We ran MACE-MPA-0 (machine-learned potential) on Hf2IrNi in P4/mmm, tetragonal and found that its volume is 17.0 Å³ per atom.

We ran DFT (PBEsol) on AlGaMgO4 in R3m, rhombohedral (-1.2% (11-20) biaxial strain) and found that its strain normal to the (11-20) plane is 1.354 %.

We ran PET-OMAD-S (machine-learned potential) on Mg2AsI in R3m, rhombohedral and found that its lowest optical phonon at the zone centre (negative if imaginary) is 40.49 cm⁻¹.

When TiVO4 in I-4m2, tetragonal is calculated with AM05, the net moment is 0.16 μB per atom.

We ran vdW-DF-cx on Li2Co3NbO8 in R-3m, rhombohedral and found that its calculated band gap is 0.70 eV.

When alpha-Co in P63/mmc, hexagonal is calculated with DFT (LDA), the density of states within about 0.2 eV of the Fermi level is 0.817 states/eV per atom, the spin polarisation near the Fermi level is -63.61 %, the shear modulus (Hill average) is 127.3 GPa, the Young's modulus (Hill average) is 329.2 GPa, the elastic constant C11 is 444.6 GPa and the elastic constant C12 is 208.7 GPa. As measured, it has a shear modulus of 76.532 GPa, a Young's modulus of 206.8 GPa (hcp), a C11 of 307 GPa (hcp, 298 K) and a C12 of 165 GPa (hcp, single crystal, 298 K, adiabatic).

We ran SevenNet-l3i5 (machine-learned potential) on TaNb2C3 in I4/mmm, tetragonal and found that its elastic constant C44 is 118.3 GPa, its Poisson's ratio (Hill average) is 0.274, its longitudinal speed of sound in a polycrystal is 7.311 km/s, its transverse speed of sound in a polycrystal is 4.079 km/s and its elastic Debye temperature is 601.2 K.

We ran DFT (PBE) on HfTiBN in R3m, rhombohedral (+0.5% (0001) biaxial strain) and found that its lattice constant a is 3.207 Å, its lattice constant c is 15.86 Å, its density is 8.860 g/cm³, its mean distance to the nearest neighbour is 2.246 Å, its shortest distance from Ti to its first shell of neighbours is 2.234 Å and its longest distance from Ti to its first shell of neighbours is 2.250 Å.

When Si2N2O in Cmc21 (+3% biaxial strain in the (001) plane, other dimensions held) is calculated with SevenNet-l3i5+D3(BJ) (machine-learned potential), the energy relative to the unstrained cell is 23.05 meV/atom and the mean in-plane stress, positive in tension is 10.47 GPa.

We ran DFT (PBEsol) on Nb2GaC MAX phase in P63/mmc and found that its elastic constant C33 is 297.0 GPa and its elastic constant C44 is 145.2 GPa.

When Mg2Hg3Zn3S8 in P3m1 (-2% biaxial strain in the (0001) plane) is calculated with DFT (PBE), the strain normal to the (0001) plane is 1.510 %.

We ran DFT (LDA) on NaFeO2 in R-3m, rhombohedral and found that its net moment is 0.25 μB per atom.

When HfZrW2Mo2 in Imm2, orthorhombic is calculated with PET-MAD-S 1.6 (machine-learned potential) (remark: without LO-TO splitting), the top optical phonon is 287 cm⁻¹.

We ran DFT (r2SCAN) on ZnS in P3m1, trigonal (ε = +2.4% along [1-100], all other strain components zero) and found that its energy relative to the unstrained cell is 4.427 meV/atom and its uniaxial stress, positive in tension is 3.108 GPa.

We ran PET-OMAD-S (machine-learned potential) on SnPbSeTe in P4/mmm and found that its volume is 30.1 Å³ per atom.

When Hf2S in P63/mmc, hexagonal (4 GPa) is calculated with DFT (PBEsol) (remark: doubtful: the average over energy may be far from the value at the Fermi level itself, and can even change the other way), the density of states within about 0.2 eV of the Fermi level is 0.407 states/eV per atom.

We ran SevenNet-l3i5 (machine-learned potential) on SnSi5C6 in Cm, monoclinic and found that its volume is 11.3 Å³ per atom.

We ran SevenNet-l3i5 (machine-learned potential) on CoPtNi2 in Pmmm, orthorhombic and found that its energy of formation is -0.02 eV per atom.

When Ga7P6As in R3m, rhombohedral is calculated with DFT (LDA), the hole mass (harmonic mean over directions) is 0.228 m_e, the shear modulus (Hill average) is 54.79 GPa, the Young's modulus (Hill average) is 136.0 GPa, the elastic constant C11 is 169.7 GPa and the elastic constant C12 is 51.38 GPa.

When Ge3N4 in P31c, trigonal (uniaxially strained by +1.2% along [0001]) is calculated with HSE06@PBE, the calculated smallest direct gap is 3.745 eV.

When Ga3P2As in P3m1, trigonal (shear strain of +4.5% between the [11-20] and [0001] directions) is calculated with DFT (LDA), the hole mass (harmonic mean over directions) is 0.160 m_e, the energy relative to the unstrained cell is 6.046 meV/atom and the shear stress is 2.095 GPa.

We ran DFT (PBE) on body-centered cubic Mo and found that its lattice constant a is 3.158 Å, its density is 10.12 g/cm³, its mean distance to the nearest neighbour is 2.735 Å and its shortest distance from Mo to another atom is 2.735 Å. In the lab, Mo (Im-3m) shows a = 3.15 Å (bcc, 298 K) and a density of 10.2 g/cm³ (bcc, 298 K).

We ran DFT (PBEsol) on ReWMoO9 in P2/m, monoclinic and found that its mean distance from the Re site to its 6 nearest neighbours is 1.869 Å.

When Cd2In3AlO8 in R-3m, rhombohedral is calculated with DFT (PBEsol), the lattice constant a is 6.425 Å, the lattice constant c is 15.31 Å, the density is 6.593 g/cm³ and the mean distance to the nearest neighbour is 2.063 Å.

When HfCu3O4 in P2/m (at 1.5 GPa) is calculated with WC, the density of states within about 0.2 eV of the Fermi level is 0.284 states/eV per atom, the spin polarisation near the Fermi level is -52.22 % and the largest spin moment on one atom is 0.510 μB.

When WMo2ReSe8 in Pmm2, orthorhombic is calculated with rev-vdW-DF2, the energy of formation is -0.51 eV per atom.

When WO3 in P-421m is calculated with DFT (PBE), the volume is 14.3 Å³ per atom. As measured, WO3 (P21/c) has a volume of 13.22 Å³/atom (diffraction).

When In2AlAs2Sb in P3m1, trigonal (1 GPa) is calculated with DFT (LDA) (remark: without LO-TO splitting), the top optical phonon is 317 cm⁻¹.

When Ta2O5 in I4/mmm (at 5 GPa) is calculated with DFT (PBE), the lattice constant a is 5.267 Å, the lattice constant c is 9.393 Å, the density is 5.631 g/cm³ and the mean distance to the nearest neighbour is 1.901 Å. As measured, Ta2O5 (α, orthorhombic (low)) at ambient pressure has a density of 8.3 g/cm³.

We ran r2SCANh on half-Heusler TiPtGe in F-43m, cubic (ε = +2.4% along [001], all other strain components zero) and found that its calculated smallest direct gap is 2.403 eV.

We ran DFT (PBE) on Pt4Co2Ge3 in Amm2, orthorhombic (-0.5% (001) biaxial strain) and found that its lattice constant a is 3.657 Å, its lattice constant b is 10.86 Å, its lattice constant c is 6.602 Å, its density is 14.14 g/cm³, its mean distance to the nearest neighbour is 2.436 Å and its shortest distance from Ge to its first shell of neighbours is 2.371 Å.

We ran PET-MAD-S 1.6 (machine-learned potential) on Ga2BAs3 in P3m1, trigonal (+2.4% (10-10) biaxial strain) and found that its energy relative to the unstrained cell is 12.69 meV/atom and its mean in-plane stress, positive in tension is 4.082 GPa.